Computed values

Crystal; Symmetry; experimental value; Functional; Remark; Result
Cs2CeS2Br2; I4/mmm; -; HSE06 hybrid DFT; -; "calculated least direct gap 1.33 eV; calculated band gap with spin-orbit coupling 1.16 eV; calculated least direct gap with spin-orbit coupling 1.16 eV"
Rb2HfSi3O9; P63/m; -; HSE06 hybrid DFT; -; "calculated least direct gap 6.88 eV; calculated band gap with spin-orbit coupling 6.65 eV; calculated least direct gap with spin-orbit coupling 6.88 eV"
Rb2U3OsO12; C2/m; -; r2SCAN meta-GGA; -; "calculated least direct gap 0.42 eV; calculated band gap with spin-orbit coupling 0.19 eV"
Rb2MnCl6; Fm-3m; -; r2SCAN+U+rVV10; -; calculated least direct gap 1.13 eV
ordered GaSb0.75As0.25; P-43m; GaSb0.75As0.25 (alloy, F-43m): band gap = 0.68 eV (polycrystal, 300 K, optical); GW (G0W0 from HSE06); -; "calculated least direct gap 0.85 eV; quasiparticle weight at valence top 0.78; quasiparticle weight at conduction bottom 0.79"
Ca3VCl8; R-3m; -; HSE06 hybrid DFT; -; calculated least direct gap 4.35 eV
C19H15ClN2O; P-1; -; r2SCAN+rVV10; -; calculated least direct gap 2.33 eV
NbO2F; P212121; NbO2F (alloy, Pm-3m): band gap = 3.1 eV (diffuse reflectance); r2SCAN meta-GGA; -; calculated least direct gap 3.45 eV
Nd3MoO7; P212121; -; HSE06 hybrid DFT; 4f levels left out; calculated least direct gap 2.15 eV
Na5H7S4O18; P-1; -; HSE06 hybrid DFT; -; "calculated least direct gap 7.39 eV; calculated band gap with spin-orbit coupling 7.39 eV"
Eu3Co2H12; P-3m1; -; HSE06 hybrid DFT; -; calculated least direct gap 1.39 eV
ordered Mg0.2Cd0.8S; R3m; -; GW (G0W0 from r2SCAN); -; "calculated least direct gap 2.69 eV; quasiparticle weight at valence top 0.77; quasiparticle weight at conduction bottom 0.81; calculated band gap with spin-orbit coupling 2.67 eV; calculated least direct gap with spin-orbit coupling 2.67 eV"
AuSbF6; Fm-3m; -; HSE06 hybrid DFT; -; "calculated least direct gap 2.07 eV; calculated band gap with spin-orbit coupling 1.70 eV; calculated least direct gap with spin-orbit coupling 1.70 eV"
AgPdF4; P21/c; -; HSE06 hybrid DFT; -; calculated least direct gap 1.29 eV
FrNa2Cu3P2; R-3m; -; HSE06 hybrid DFT; -; "calculated least direct gap 1.16 eV; calculated band gap with spin-orbit coupling 1.14 eV; calculated least direct gap with spin-orbit coupling 1.14 eV"
Ba2V3O8(OH); P21/m; -; r2SCAN+U; -; calculated least direct gap 1.68 eV